We ran HSE03 on layered LiCrO2 (space group R-3m) (+1.6% uniaxial strain along [0001]) (remark: not the ground state) and found that its largest spin moment on one atom is 2.869 μB. As measured, unstrained LiCrO2 (R-3m) has an ordered moment of 2.68 μB (for Cr, give or take 0.13).
We ran r²SCAN on MgAu2Ga (space group Fm-3m) and found that its lattice constant a is 6.473 Å, its density is 11.95 g/cm³, its mean distance to the nearest neighbour is 2.803 Å, its shortest distance from Mg to its first shell of neighbours is 2.803 Å and its longest distance from Mg to its first shell of neighbours is 2.803 Å.
When LiBa4Bi3O12 (space group Im-3m) is calculated with r²SCAN, the onset of strong absorption (10 per μm) is 2.706 eV, the reflectance at 589 nm is 17.06 %, the refractive index at 589 nm is 2.370, the extinction coefficient at 589 nm is 0.270, the refractive index at 193 nm is 2.186 and the extinction coefficient at 193 nm is 0.831.
We ran r²SCAN on Pb3Hg2Sn3S8 (space group Cm) (remark: doubtful: it includes the strain energy of another functional's geometry) and found that its formation energy is -0.41 eV/atom.
When TiPt7 (space group I4/mmm) (+1% biaxial strain parallel to (001)) is calculated with vdW-DF2, the density of states within about 0.2 eV of the Fermi level is 0.927 states/eV per atom.
When BeSe (space group P63/mmc) (at 8 GPa) is calculated with HLE16, the hole mass (harmonic mean over directions) is 0.424 m_e.
We ran rSCAN on CoTi3Cu4 (space group P4mm) and found that its calculated band gap is 0.00 eV.
We ran MACE-MPA-0 (machine-learned potential) on HfN (hafnium nitride) (space group F-43m) and found that its elastic Debye temperature is 344.9 K. In the lab, HfN (B1, Fm-3m) shows a Debye temperature of 421 K (calorimetric, computed per mole of metal atoms, not per mole of all atoms, low-temperature specific heat).
When WAu5 (space group P-62m) (+2.4% biaxial strain parallel to (0001)) is calculated with r²SCAN, the density of states within about 0.2 eV of the Fermi level is 0.515 states/eV per atom and the mean in-plane stress, positive in tension is 5.579 GPa.
We ran r²SCAN on HgZn5Se2Te4 (space group P3m1) and found that its volume is 27.7 Å³/atom.
When Zr2Ta2NbCo (space group C2/m) (uniaxially strained by +2% along [001], zero transverse strain) is calculated with MS1, the density of states within about 0.2 eV of the Fermi level is 0.730 states/eV per atom.
When HgI2 (space group C2/m) (on the lattice of CdI2) is calculated with GW (G0W0@r2SCAN), the calculated band gap is 2.04 eV. As measured, unstrained HgI2 (tetragonal, P42/nmc) has a band gap of 2.13 eV (298 K).
When Li2SrCrO4 (space group I-42m) is calculated with HSE06, the formation energy is -2.30 eV/atom.
We ran MACE-MPA-0 (machine-learned potential) on Pb2Zn3SeTe4 (space group I4mm) and found that its formation energy is -0.22 eV/atom.
When LaPtPO (space group P4/nmm) is calculated with MACE-MPA-0 (machine-learned potential) (remark: doubtful: it relaxed to a cell whose proportions differ from the given one's by over 8%), the lowest optical phonon at the zone centre (negative if imaginary) is 43.09 cm⁻¹.
When Cd2Al2Te5 (space group P-3m1) is calculated with HSE06+D3(BJ) (remark: doubtful: it includes the strain energy of another functional's geometry), the formation energy is -0.40 eV/atom.